Computed values

Within r2SCAN, TiNbSi4 (F222) (-3.6% biaxial strain in the (010) plane) is found to have a cell volume per atom of 13.4 Å^3/atom.
When MnTe2 (Pa-3) is measured, the volume is 27.89 Å³/atom (diffraction). Within LDA, MnTe2 (P6_3/mmc) (remark: doubtful) is found to have a cell volume per atom of 21.8 Å^3/atom.
ordered Ga0.5Al0.5BN2 (Cm) (-1.2% biaxial strain in the (001) plane) was studied in PET-OMAD-S+D3(BJ) (machine-learned potential), where its cell volume per atom equals 8.0 Å^3/atom.
As measured, SiC (27-layer polytype, R3m) has a volume of 10.34 Å³/atom (diffraction). 4H-SiC was studied in PBEsol, where its cell volume per atom equals 10.5 Å^3/atom.
Within PBEsol, CaMnBiBr (Pmm2) (remark: not the ground state) is found to have a cell volume per atom of 28.5 Å^3/atom.
Within MACE-MPA-0 (machine-learned potential), Hf3Zr2CN4 (R3m) (-1% biaxial strain in the (10-10) plane) is found to have a cell volume per atom of 11.9 Å^3/atom.
Experiment gives LaRh3B (Pm-3m) at ambient pressure a volume of 15.42 Å³/atom (diffraction). Within PET-OMat-S (machine-learned potential), perovskite-type LaRh3B (at 4 GPa) is found to have a cell volume per atom of 15.3 Å^3/atom.
Within PBEsol, Ru2Ni2Cu (C2/m) is found to have a cell volume per atom of 11.9 Å^3/atom.